First-principles data

[BEEF-vdW] LuGaTe3 (space group Cmc21): heat of formation = -0.80 eV per atom
[LDA] greenockite (cadmium monosulfide), (0001) in-plane biaxial strain of +3%: average volume per atom = 24.8 Å³ per atom; vs measured: unstrained CdS (P63mc): volume 25.12 Å³/atom (diffraction)
[GAM] ordered Zn0.75Cd0.25 (space group #166) (remark: doubtful: it relaxed to a cell whose proportions differ from the given one's by over 8%): theoretical band-gap energy = 0.00 eV
[HSE] stannite Cu2CdGeTe4: theoretical band-gap energy = 0.75 eV
[PET-MAD-S 1.6 (machine-learned potential)] In2Ga3AlAs6 (space group #156): average κL at 300 K = 17.59 W/mK, κph(300 K) perpendicular to the c axis = 20.45 W/mK, κph ∥ c at 300 K = 11.86 W/mK, mean phonon thermal conductivity κph at 300 K, excluding phonon-isotope scattering = 17.76 W/mK
[HSE03] TiFeNiAl (space group F-43m) (remark: doubtful): net spin moment = 0.25 μB/atom
[GGA-PBEsol] GaAl4N2Sb3 (space group I-4m2): heat of formation = -0.18 eV per atom
[HSE] Ta2WB6 (space group R-3m): heat of formation = -0.49 eV per atom
[GGA-PBEsol] Rb4SSe (space group R-3m): second-order elastic constant C33 = 25.35 GPa, second-order elastic constant C44 = 8.40 GPa, Poisson's ratio (Voigt–Reuss–Hill average) = 0.304, longitudinal wave velocity of the polycrystalline aggregate = 2.900 km/s, aggregate shear-wave velocity VS = 1.538 km/s, Debye temperature (elastic) = 149.8 K
[LDA] In5GaAs2P4 (space group #5): heat of formation = -0.24 eV per atom
[r²SCAN] KLaSTe (space group #160): maximum zone-centre vibrational frequency of the computational cell = 205.4 cm⁻¹
[GGA-PBEsol] half-Heusler NbFeBi: compression modulus = 164 GPa